First-principles data

compound	space group	functional	theoretical lowest direct bandgap [eV]	measured
GeO2	P4_2/nmc	HSE06	4.15	GeO2 (rutile, P42/mnm): band gap = 4.68 eV (10 K, optical absorption)
LiRaLaCl6 (lithium radium lanthanum chloride)	P3	HSE06	6.04	-